Simulation summary

[optB86b-vdW] Ta₂MoWS₈ (P1, triclinic) (remark: doubtful: the cells may differ in a second way, such as a distortion that only some of them made, so their differences needn't come from the stated change): theoretical band gap = 0.00 eV
[mBEEF] SrCa₂Se₃ (P-3m1, trigonal): theoretical band gap = 2.91 eV
[GW (G0W0 from r2SCAN)] Cd₂Hg₂ZnTe₅ (R3m, rhombohedral): theoretical band gap = 0.69 eV
[HLE17] Si (C2/m, monoclinic), uniaxially strained by +2% along [100]: theoretical band gap = 1.20 eV; vs lab value: unstrained Si (Fd-3m): band gap = 1.11 eV (300 K)
[r2SCAN+D3(BJ)] antiperovskite Ca₃SnO (Pm-3m, cubic), +1.5% (110) biaxial strain (remark: doubtful: the gap is so narrow that the bands may be crossed or inverted): theoretical band gap = 0.09 eV
[RS-DDH] In₂AlP₂As (P3m1, trigonal), -0.5% (0001) biaxial strain: theoretical band gap = 1.61 eV
[HSE] In₂O₃ (Pmma, orthorhombic): theoretical band gap = 1.64 eV; vs lab value: In2O3 (Ia-3): band gap = 2.6 eV
[HSE] Hf₂ZrVN₂ (Pm, monoclinic), at the lattice parameters of Hf₂TiVN₂: theoretical band gap = 0.00 eV
[evGW@r2SCAN] SrMg₃SnN₄ (Cm, monoclinic): theoretical band gap = 2.55 eV
[AM05] Cs4AgI3 (Cmmm), at 8 GPa: theoretical band gap = 1.01 eV
[CAM-B3LYP] In₃GaP₂As₂ (Amm2, orthorhombic): theoretical band gap = 3.26 eV
[HSE] CaCl₂ (Fm-3m, cubic): theoretical band gap = 6.28 eV; vs lab value: CaCl2 (Pnnm): band gap = 10.5 eV (single crystal, XPS and quantum yield)
[HISS] Hf₃C₂N (I4/mmm, tetragonal): theoretical band gap = 0.00 eV
[HSE] Pb₂SnZnS₄ (Pm, monoclinic): theoretical band gap = 1.84 eV
[TPSS] SnSe2 (R-3m), at 1.5 GPa (remark: doubtful: the gap is so narrow that the bands may be crossed or inverted): theoretical band gap = 0.14 eV; vs lab value: SnSe2 (CdI2 type, P-3m1) at ambient pressure: band gap = 0.97 eV (single crystal, 300 K, indirect, forbidden transitions, optical absorption edge)
[DFT-LDA] Ti₂CGe (R3m, rhombohedral): theoretical band gap = 0.00 eV; vs lab value: Ti2CGe (P63/mmc): band gap = 0 eV (a metal, no gap)
[HSE] Ca6S5Se (C2/m), -2% uniaxial strain along [100]: theoretical band gap = 3.20 eV
[r²SCAN] stannite Cu₂ZnSiS₄: theoretical band gap = 1.65 eV; vs lab value: Cu2ZnSiS4 (orthorhombic, wurtzite-derived, Pmn21): band gap = 3.04 eV
[HSE] Hf₂ZrAl₃ (Cmmm, orthorhombic), at the lattice parameters of Hf₂ZrIn₃: theoretical band gap = 0.00 eV
[rVV10+SOC] Ti₃S₅Se (P3m1, trigonal): theoretical band gap = 0.00 eV
[GGA-PBEsol] WTiSiGe₃ (Cm, monoclinic): theoretical band gap = 0.00 eV
[evGW@r2SCAN] Ba₂ZrSnO₆ (P4/mmm, tetragonal): theoretical band gap = 4.45 eV; vs lab value: BaZr0.5Sn0.5O3 (alloy, Pm-3m): band gap = 4.2 eV (UV-vis diffuse reflectance at room temperature)
[GGA-PBEsol] Y2LuAlO6 (R-3), +2% biaxial strain in the (10-10) plane, other dimensions held: theoretical band gap = 4.05 eV
[r²SCAN] Mg₂Cd₃Se₅ (Cm, monoclinic): theoretical band gap = 1.79 eV